Simulation summary

compound & space group & case & functional & remark & calculated lowest direct bandgap [eV] & measured \\
\hline
GeI$_{2}$ & - & free-standing 2D crystal & r2SCAN+D3(BJ) & - & 2.796 & - \\
N-phase NaNbO$_{3}$ & - & - & r2SCAN meta-GGA & - & 3.325 & NaNbO3 (Pbcm): smallest direct gap = 4.45 eV (295 K, spectroscopic ellipsometry) \\
orthorhombic Zr$_{2}$SiGeO$_{8}$ & Pmmm & -0.5% (010) biaxial strain & HSE06@PBE & - & 3.393 & - \\
2H-SiC & P63mc & started as wurtzite & HSE06@PBE & - & 5.029 & SiC (3C, F-43m): smallest direct gap = 6.0 eV (298 K) \\
M'-YTaO$_{4}$ & - & - & GGA-PBE & - & 4.384 & YTaO4 (C2/c): band gap = 5.0 eV (transmittance) \\
orthorhombic LiAuO & Fddd & pressure: 10 GPa & GGA-PBE & doubtful: the gap is so narrow that the bands may be crossed or inverted & 0.104 & - \\
WMoSe3Te & P3m1 & -4.5% uniaxial strain along [1-100], other dimensions held & PBE+D3(BJ) & - & 1.043 & - \\
SrCaPI & Pmm2 & - & HSE06 hybrid DFT & - & 1.870 & - \\
rhombohedral Pt$_{4}$S$_{7}$Te & R3m & - & GLLB-SC & - & 1.397 & - \\
cubic Al$_{4}$Sb$_{3}$P & P$\bar{4}$3m & -3% equibiaxial strain in (001), other strain components zero & HSE06@PBE & - & 1.304 & - \\
rhombohedral ZrSiO$_{4}$ & R$\bar{3}$m & - & GGA-PBE & - & 1.504 & - \\
Pb2ZrSnO6 & Pmm2 & - & DFT-LDA & - & 2.526 & - \\